Formula; Space group; System; measured; Functional; Remark; Result
Ca2Au4AgGa3; P-4m2; neutral Ga interstitial, 30-atom cell; -; DFT (PBEsol); -; density of states within about 0.4 eV of the Fermi level 0.400 states/eV per atom
(11-20) rhombohedral MgPb2Sn2S5 surface; R3m; 8.0 Å thick layer; -; r2SCAN meta-GGA; -; electron affinity 3.04 eV
alpha-PbO2-type germanium dioxide; -; Se_O, sublattice concentration 1/16; undoped GeO2 (rutile, P42/mnm): band gap 4.68 eV; evGW0@PBEsol; -; "computed widest gap near the Fermi level 1.946 eV; computed gap between filled and empty levels 1.946 eV"
tetragonal Ti3MoRh2; P4/mmm; -; -; r2SCAN meta-GGA; -; formation energy -0.65 eV per atom
PdTe; R3m; -; -; DFT-LDA; -; density of states within about 0.4 eV of the Fermi level 0.483 states/eV per atom
tetragonal manganese aluminum (MnAl); I41/amd; -; MnAl (τ, P4/mmm): ordered moment 1.94 μB (for Mn); DFT (PBEsol); -; "density of states within about 0.2 eV of the Fermi level 0.690 states/eV per atom; mean Fermi velocity 3.266 10⁵ m/s; spin polarisation near the Fermi level -7.67 %; largest spin moment on one atom 2.602 μB"
orthorhombic Cu2TaNb3Sb6; Fmm2; -; -; DFT (PBEsol); -; volume 19.2 Å³ per atom
(100) tetragonal Zr2PdAl2 surface; P4/mbm; 16.2 Å thick layer; -; HSE06 hybrid DFT; doubtful: it includes the strain energy of another functional's geometry; surface energy 2.01 J/m²
monoclinic MgSc6Ir5; C2/m; Rh_Ir (site 1 of 3), sublattice concentration 1/10; -; DFT (PBEsol); -; density of states within about 0.4 eV of the Fermi level 0.384 states/eV per atom
tetragonal zirconium germanate (ZrGeO4); P4/nbm; -; ZrGeO4 (I41/a): volume 10.41 Å³/atom (diffraction); r2SCAN meta-GGA; -; volume 10.3 Å³ per atom
tetragonal ScZrRuIn; P4mm; Nb_Sc, sublattice concentration 1/8; -; HSE06 hybrid DFT; doubtful: it includes the strain energy of another functional's geometry; substitution energy 1.86 eV
Sr2Ag; -; (101) film, about 10 Å thick, with La for the outermost Sr; -; SOGGA; -; work function 2.75 eV